{"compound": "C6H6ClN3", "space_group": "#14", "method": "r2SCAN+rVV10", "volume [A^3/atom]": 10.5, "measured": "volume 11.21 Å³/atom (298 K, diffraction)"}
{"compound": "Y6ScPd3", "space_group": "#36", "method": "r²SCAN", "volume [A^3/atom]": 26.8}
{"compound": "YScRh4", "space_group": "#216", "method": "r²SCAN", "volume [A^3/atom]": 16.9}
{"compound": "Cs3NaNp2Se6", "space_group": "C2/m", "method": "r2SCAN+rVV10", "volume [A^3/atom]": 32.9}
{"compound": "Ca4Ni3CoSi8O24", "space_group": "#3", "method": "r2SCAN+U", "volume [A^3/atom]": 11.0}
{"compound": "Sc6MgNi2", "space_group": "#71", "method": "r²SCAN", "volume [A^3/atom]": 20.7}
{"compound": "Pt9In2Bi", "space_group": "P4/mmm", "method": "r²SCAN", "volume [A^3/atom]": 16.6}
{"compound": "CrAsTe", "space_group": "#198", "method": "r²SCAN", "volume [A^3/atom]": 21.7}
{"compound": "Sr2Zn2GeSi", "space_group": "#187", "method": "r²SCAN", "volume [A^3/atom]": 24.1}
{"compound": "Sr5Cu3", "space_group": "#140", "method": "r²SCAN", "volume [A^3/atom]": 33.0}
{"compound": "LaTaRu2", "space_group": "#123", "method": "r²SCAN", "volume [A^3/atom]": 18.7}
{"compound": "Y6Co2Pd", "space_group": "#71", "method": "r²SCAN", "volume [A^3/atom]": 24.4}